Simulation summary

Calculations on cubic PbTe2 in Pa-3, No. 205 with HSE06 hybrid DFT yield a computed max. energy gap near E_F of 0.754 eV and a computed highest occupied to lowest unoccupied eigenvalue gap of 0.754 eV.
Calculations on the neutral I_i defect in trigonal ScPbIO6 in P312, No. 149 (calculated in a cell of 27 atoms) with SOGGA yield a computed max. energy gap near E_F of 0.709 eV and a computed highest occupied to lowest unoccupied eigenvalue gap of 0.000 eV.
Calculations on the neutral H_i defect in triclinic Pb5ZnS5Te in P1, No. 1 (calculated in a cell of 24 atoms) with HSE06 hybrid DFT yield a computed max. energy gap near E_F of 1.173 eV and a computed highest occupied to lowest unoccupied eigenvalue gap of 0.000 eV.
Calculations on Sr2GeO4 in I4/mmm with r2SCAN+D3(BJ)-ATM yield a computed max. energy gap near E_F of 3.608 eV and a computed highest occupied to lowest unoccupied eigenvalue gap of 3.608 eV.
Calculations on β-Si3N4 with BEEF-vdW yield a computed max. energy gap near E_F of 4.518 eV and a computed highest occupied to lowest unoccupied eigenvalue gap of 4.518 eV. Experiment gives Si3N4 (amorphous) a band gap of 5.0 eV (stoichiometric).
Calculations on monoclinic ZrVO4 in P2/c, No. 13 with HSE06 hybrid DFT (remark: doubtful) yield a computed max. energy gap near E_F of 2.370 eV.
Calculations on a neutral Se-on-S antisite (site 2 of 3) in Zn2SSe in P1 (36-atom cell) with HSE06 hybrid DFT yield a computed max. energy gap near E_F of 2.659 eV and a computed highest occupied to lowest unoccupied eigenvalue gap of 2.659 eV.
Calculations on Ge substituting for N in wurtzite AlN in P63mc (1 in 24) with r2SCAN meta-GGA yield a computed max. energy gap near E_F of 2.584 eV and a computed highest occupied to lowest unoccupied eigenvalue gap of 0.000 eV. Measurements on undoped AlN (wurtzite, P63mc) find a band gap of 6.28 eV (300 K).
With HISS, we obtain for beta-NaFeO2-type MgSiN2 a computed max. energy gap near E_F of 6.494 eV and a computed highest occupied to lowest unoccupied eigenvalue gap of 6.494 eV. As measured, it has a band gap of 5.6 eV (X-ray emission and absorption).
With HISS, we obtain for the In_Al defect (next to 1 N) in rhombohedral Al6C3N2 in R-3m, No. 166 (16.7% In substitution) a computed max. energy gap near E_F of 1.037 eV and a computed highest occupied to lowest unoccupied eigenvalue gap of 1.037 eV.
With TPSSh, we obtain for the Ni_Fe defect (site 2 of 2) in monoclinic ordered Rb0.5K0.5FeSe2 in C2, No. 5 (1/8 substitution) a computed max. energy gap near E_F of 1.070 eV, a computed highest occupied to lowest unoccupied eigenvalue gap of 1.070 eV, a net spin magnetic moment per cell of 2 Bohr magnetons and a largest atomic spin magnetic moment of 3.441 Bohr magnetons.
Calculations on the neutral As_i defect in monoclinic AsNbO4 in P21, No. 4 (calculated in a cell of 24 atoms) with TASK yield a computed max. energy gap near E_F of 1.398 eV and a computed highest occupied to lowest unoccupied eigenvalue gap of 1.398 eV.
With r2SCAN+D3(BJ)+SOC, we obtain for triclinic NbS3 a computed max. energy gap near E_F of 0.465 eV and a computed highest occupied to lowest unoccupied eigenvalue gap of 0.465 eV. Measurements on NbS3 (P-1) find a band gap of 1.0 eV (photoconduction edge).
With HSE06 hybrid DFT, we obtain for Ge substituting for Al in CuAlBr4 in P-42c (1 in 4) a computed max. energy gap near E_F of 2.739 eV and a computed highest occupied to lowest unoccupied eigenvalue gap of 0.000 eV. In the lab, undoped CuAlBr4 (P-42c) shows an optical gap of 4.39 eV (powder, diffuse reflectance onset).
With HSE12s, we obtain for the W_Mo defect in a sheet of Cu2MoSe4 (1/4 substitution) a computed max. energy gap near E_F of 1.689 eV and a computed highest occupied to lowest unoccupied eigenvalue gap of 1.689 eV.
Calculations on monoclinic ordered Sn0.0625Ge0.1875Si0.75 in Cm, No. 8 with HSE06 hybrid DFT yield a computed max. energy gap near E_F of 0.418 eV and a computed highest occupied to lowest unoccupied eigenvalue gap of 0.418 eV.
Calculations on the neutral Se_i defect in triclinic LiH3Se2O6 in P1, No. 1 (calculated in a cell of 72 atoms) with DD-r2SCANH yield a computed max. energy gap near E_F of 6.054 eV and a computed highest occupied to lowest unoccupied eigenvalue gap of 6.054 eV. As measured, undoped LiH3Se2O6 (Pc) has an optical gap of 4.9 eV (single crystal, 298 K, approximate value, optical absorption edge).
Calculations on Pb substituting for Al (site 2 of 3) in Al3P2As in Cmc21 (1 in 36) with r2SCAN+rVV10 yield a computed max. energy gap near E_F of 1.284 eV and a computed highest occupied to lowest unoccupied eigenvalue gap of 0.000 eV.
With HSE06 hybrid DFT, we obtain for monoclinic ordered GaP0.75As0.25 in Pm, No. 6 a computed max. energy gap near E_F of 2.134 eV and a computed highest occupied to lowest unoccupied eigenvalue gap of 2.134 eV. Experiment gives GaP0.75As0.25 (alloy, F-43m) a band gap of 2.12 eV (300 K, indirect, single-crystal epitaxial film, optical measurement).
With DD-PBE0, we obtain for the As_S defect (site 5 of 6) in monoclinic Cd2ZnS3 in Cm, No. 8 (1/18 substitution) a computed max. energy gap near E_F of 1.152 eV, a net spin magnetic moment per cell of 1 Bohr magnetons and a largest atomic spin magnetic moment of 0.315 Bohr magnetons.
With HSE06 hybrid DFT, we obtain for RbCrC2O6 in R-3 a computed max. energy gap near E_F of 4.697 eV, a computed highest occupied to lowest unoccupied eigenvalue gap of 4.697 eV and a largest atomic spin magnetic moment of 2.627 Bohr magnetons.
Calculations on the neutral V_Te defect (6-fold site) in orthorhombic CsGdZnTe3 in Cmcm, No. 63 (calculated in a cell of 36 atoms) with r2SCAN0 yield a computed max. energy gap near E_F of 2.603 eV, a computed highest occupied to lowest unoccupied eigenvalue gap of 2.603 eV, a net spin magnetic moment per cell of 42 Bohr magnetons and a largest atomic spin magnetic moment of 6.859 Bohr magnetons. Experiment gives undoped CsGdZnTe3 (Cmcm) a band gap of 2.13 eV (single crystal, single-crystal optical absorption).
Calculations on Cl substituting for S in Rb4SSe in P4/mmm (25% Cl) with MS1 yield a computed max. energy gap near E_F of 2.114 eV and a computed highest occupied to lowest unoccupied eigenvalue gap of 0.000 eV.
Calculations on the neutral In_Al defect in orthorhombic InAlSe3 in Cmc21, No. 36 (calculated in a cell of 30 atoms) with HSE06+D3(BJ) yield a computed max. energy gap near E_F of 1.951 eV and a computed highest occupied to lowest unoccupied eigenvalue gap of 1.951 eV.